DFT results

[r2SCAN, Reuss's bound at 300 K] cubic KMgBO₃ [P2₁3, #198]: r2SCAN Reuss-averaged bulk modulus at 300 K = 56.8 GPa
[r2SCAN, of the electrons alone] orthorhombic AuPO₃ [C222₁, #20]: optical anisotropy Δn = 0.144, optical index n = 1.822
[HSE06] monazite-type BiPO4 [P21/c]: bulk modulus calculated with the HSE06 hybrid functional = 94 GPa, shear modulus (HSE06) = 45 GPa, E (HSE06) = 116 GPa; vs experimental value: bulk modulus 117 GPa (high-pressure powder X-ray diffraction)
[r2SCAN+rVV10] trigonal YSiBr [P3̄m1, #164]: width of the photon-energy range with indefinite permittivity = 1.73 eV, chroma C* = 14, lightness L* = 70, color coordinate a* = 9, CIELAB b* = 12, smallest principal plasma frequency ħω_p = 0.26 eV
[r2SCAN] orthorhombic Sc₂B₂O₅F₂ [Cmmm, #65]: density ρ = 2.75 g cm⁻³, energy relative to the most stable decomposition products = 50 meV atom⁻¹, cohesive energy Ec = 6.67 eV atom⁻¹
[Boltzmann equation in r2SCAN] chalcopyrite NaPN2 [I-42d]: average κL at 300 K (BTE, r2SCAN) = 17.76 W m-1 K-1
[r2SCAN] tetragonal Sr-Tl-Sn compound SrTl₂Sn [P4/mmm, #123]: heat of formation = -0.3 eV atom⁻¹
[r2SCAN] tetragonal Th-Rh-Pd compound ThRhPd₂ [P4/mmm, #123]: heat of formation = -0.9 eV atom⁻¹
[r2SCAN] LuNiGa4 [Cmcm]: width of the photon-energy range with indefinite permittivity = 0.00 eV, chroma C* = 1, lightness L* = 83, color coordinate a* = 0.00, CIELAB b* = 1, smallest principal plasma frequency ħω_p = 3.68 eV
[r2SCAN] cubic iron platinum germanide (Fe₂PtGe) [F4̄3m, #216]: heat of formation = -0.1 eV atom⁻¹
[r2SCAN+rVV10 with independent particles and r2SCAN+rVV10's gap, where absorption reaches 1 per μm] trigonal InSiTe₃ [P3̄1m, #162] (remark: by direct transitions alone, 0.65 eV above the indirect gap): threshold energy hν for an absorption coefficient of 1 per micron = 1.30 eV
[r2SCAN+rVV10] CsYCdSe3 [Cmcm]: heat of formation = -1.6 eV atom⁻¹
[LAK] monoclinic lithium magnesium aluminum phosphide (LiMg₄AlP₄) [C2/m, #12]: density ρ = 2.31 g cm⁻³
[r2SCAN+rVV10] BeCdSi2As4 [Pc]: εs = 12
[r2SCAN+rVV10] orthorhombic barium phosphide (Ba₃P₄) [Fdd2, #43]: average electron effective mass = 0.81 m0
[rev-vdW-DF2] cubic cesium indium chloride (CsInCl₃) [Fm3̄m, #225]: net magnetization = 0.0 Bohr magnetons per atom
[r2SCAN+rVV10, averaged at 300 K] RbCrSnSe4 [Pm]: mean hole effective mass mh* = 1.01 m0
[r2SCAN] SrPdAg4 [P-6m2]: net magnetization = 0.0 Bohr magnetons per atom
[r2SCAN] RaPd5P3 [Cmcm]: heat of formation = -0.7 eV atom⁻¹
[PBEsol, harmonic] tetragonal terbium cobalt silicide (TbCo₂Si₂) [I4/mmm, #139]: lowest non-acoustic phonon frequency at Γ using the PBEsol functional (negative values denote imaginary modes) = 151 cm-1, highest zone-centre vibrational frequency in PBEsol neglecting LO–TO splitting = 411 cm-1, PBEsol frequency of the softest cell-doubling mode (negative values denote imaginary modes) = 100 cm-1, largest imaginary phonon frequency from PBEsol (shown as negative, 0 if none) = 0 cm-1, PBEsol highest phonon frequency ω_max = 411 cm-1, PBEsol mean phonon frequency ⟨ω⟩ = 256 cm-1
[r2SCAN+rVV10] monoclinic bismuth niobium oxide (BiNbO₄) [Cc, #9]: computed smallest direct band-gap energy Eg,dir = 3.37 eV; vs experimental value: BiNbO4 (P-1): band gap 3.36 eV (powder, diffuse reflectance)
[PBEsol] cubic Li-Y-Zn compound LiYZn₂ [Fm3̄m, #225]: mean atomic volume = 18 Å3/atom
[DD-r2SCANH with spin-orbit coupling] Ruddlesden-Popper Sr2TiO4 [I4/mmm]: offset of the lowest direct gap above the band gap computed with DD-r²SCANH = 0.16 eV
[HSE06] CsF5 [I4/mmm]: computed smallest direct band-gap energy Eg,dir = 2.82 eV